{"formula": "B2O6ScY", "sg": "R-3", "xc": "r²SCAN", "crystallographic density D_x [g/cm³]": 3.83, "decomposition energy (negative if stable) [meV per atom]": 11, "cohesive energy [eV/atom]": 7.07}
{"formula": "InPdTi6", "sg": "Pm-3", "case": "(221) face", "xc": "r²SCAN", "work function φ [eV]": 3.6}
{"formula": "Cl2ISi", "sg": "P2_1/c", "xc": "HSE", "calculated VBM–CBM gap [eV]": 4.6}
{"formula": "Ba6Ga4O15Y2", "sg": "P2/c", "xc": "r²SCAN", "r2SCAN electronic dielectric constant": 3.67}
{"formula": "O13Te5Y2", "sg": "P-1", "xc": "r2SCAN+U", "cell volume per atom [Å^3/atom]": 16}
{"formula": "Cr2F5", "sg": "C2/c", "xc": "r2SCAN+U", "calculated E_g^dir [eV]": 1.21}
{"formula": "Hf6O", "sg": "R-3", "xc": "r²SCAN", "incompressibility [GPa]": 135}
{"formula": "BaC2O6Rb2", "sg": "R-3m", "xc": "r²SCAN", "shear modulus [GPa]": 15, "modulus of elasticity [GPa]": 41}
{"formula": "SmGa2", "sg": "P6/mmm", "case": "(10-11) surface", "xc": "r²SCAN", "surface energy γ [J/m^2]": 1.1}
{"formula": "rock-salt BrLi", "xc": "r2SCAN+rVV10", "cell volume per atom [Å^3/atom]": 20, "experimental value": "volume 20.81 Å³/atom (diffraction)"}
{"formula": "CuGd3O6", "sg": "Cmc2_1", "xc": "r2SCAN+U", "remark": "the magnetic order is undecided", "maximum atomic magnetic moment μ_max [μB]": 6.86, "magnetization [T]": 1.61, "energy advantage of parallel spin alignment over the best alternative arrangement [meV per magnetic atom]": -25}
{"formula": "zinc-blende CdSe", "sg": "F-43m", "xc": "HSE06+D3", "ΔH_f [eV/atom]": -0.7, "experimental value": "CdSe (α, P63mc): formation enthalpy -147.1 kJ/mol (298.15 K, third-law evaluation, Knudsen effusion vapour pressure)"}
{"formula": "CsCl-type AlSc", "xc": "GGA-PBEsol", "ΔH_f [eV/atom]": -0.5}
{"formula": "TlSr2CaCu2O7", "sg": "P4/mmm", "case": "(101) surface", "xc": "r²SCAN", "surface energy γ [J/m^2]": 1.1}
{"formula": "O10Sr4Zr3", "sg": "I4/mmm", "xc": "r²SCAN", "shear modulus [GPa]": 84, "modulus of elasticity [GPa]": 211}
{"formula": "quadruple perovskite Cr4Cu3LaO12", "xc": "r2SCAN+U, Reuss's bound at 300 K", "Reuss-averaged bulk modulus at 300 K from r2SCAN with a Hubbard U correction [GPa]": 213.7}
{"formula": "La2NiGa", "sg": "P21/m", "xc": "r2SCAN+rVV10", "crystallographic density D_x [g/cm³]": 6.86, "decomposition energy (negative if stable) [meV per atom]": 19, "cohesive energy [eV/atom]": 4.57, "Fermi-level density of states [per eV per atom]": 0.82}
{"formula": "beta-MoSi2", "sg": "P6_222", "xc": "r²SCAN", "cell volume per atom [Å^3/atom]": 13, "experimental value": "MoSi2 (I4/mmm): volume 13.42 Å³/atom (diffraction)"}
{"formula": "Nb7V", "sg": "I4/mmm", "xc": "r²SCAN", "crystallographic density D_x [g/cm³]": 8.26, "decomposition energy (negative if stable) [meV per atom]": 31, "cohesive energy [eV/atom]": 6.19, "Fermi-level density of states [per eV per atom]": 1.25}
{"formula": "HfMnAl", "sg": "Imma", "xc": "r²SCAN", "ΔH_f [eV/atom]": -0.4}
{"formula": "N3OTi4", "sg": "Pm-3m", "xc": "r²SCAN", "shear modulus [GPa]": 177, "modulus of elasticity [GPa]": 440}
{"formula": "Cu2O5Sc2", "sg": "Pna2_1", "xc": "HSE", "remark": "the magnetic order is undecided", "maximum atomic magnetic moment μ_max [μB]": 0.72, "magnetization [T]": 0.00, "energy advantage of parallel spin alignment over the best alternative arrangement [meV per magnetic atom]": 0.0}
{"formula": "MnAl3", "sg": "P42/mnm", "xc": "r²SCAN", "shear modulus [GPa]": 70, "modulus of elasticity [GPa]": 168}
{"formula": "CaPtSi3", "sg": "I4mm", "case": "(110) face", "xc": "r²SCAN", "work function φ [eV]": 4.2}